Computed values

KZr$_4$Se$_8$ (space group R$\bar{3}$m) | DFT-r2SCAN | magnetization M: 0.0 μB/atom
Li$_2$Ti$_4$O$_9$ (space group P$\bar{3}$c1) | DFT-HSE06 | theoretical minimum direct energy gap: 4.77 eV | mass density: 3.87 g/cc | formation energy with respect to competing phases: 14 meV per atom
copper tungsten selenide (space group I$\bar{4}$2m) | r²SCAN+rVV10 | theoretical minimum direct energy gap: 1.59 eV
beta-molybdenum diboride | r²SCAN+rVV10 | cell volume per atom: 9 A^3/atom [expt.: MoB2 (P6/mmm): volume = 8.27 Å³/atom (diffraction)]
SrTiN$_2$ (space group P4/nmm) | DFT-r2SCAN | formation enthalpy: -1.6 eV atom⁻¹
defect chalcopyrite ZnGa2S4 (space group I-4), (100) surface | r²SCAN+rVV10 | E$_{vac}$ − E$_{VBM}$: 6.5 eV
ZnInAsTe (space group R3m) | Boltzmann equation in r²SCAN | relative coherence contribution to the lattice thermal conductivity at 300 K (BTE, r2SCAN): 0.57 % | max-to-min anisotropy ratio of the phonon thermal conductivity at 300 K from r²SCAN BTE calculations: 1.24 | lattice contribution to the thermal conductivity along the least conducting axis at 300 K, calculated by solving the BTE with the r²SCAN functional: 10.14 W/(m·K) | average frequency-normalised phonon linewidth at 300 K (Boltzmann transport, r2SCAN): 1.53 % | mean phonon thermal conductivity at 300 K calculated with the r2SCAN functional: 11.77 W/(m·K)
Mg$_3$Mn$_2$O$_7$ (space group Cmc2$_1$) | r²SCAN+U (remark: without scattering by spins) | BTE-calculated LTC along the a axis at 300 K using r2SCAN+U: 6.09 W/(m·K) | lattice thermal conductivity along the b axis at 300 K (BTE, r2SCAN+U): 5.97 W/(m·K) | κ$_L$ along c at 300 K (r2SCAN+U, phonon BTE): 6.96 W/(m·K) | lattice thermal conductivity along the most conductive direction at 300 K (BTE, r2SCAN+U): 6.96 W/(m·K) | orientation-averaged κ$_{ph}$ at 300 K with all elements monoisotopic (Boltzmann transport, r2SCAN with a Hubbard U correction): 6.37 W/(m·K)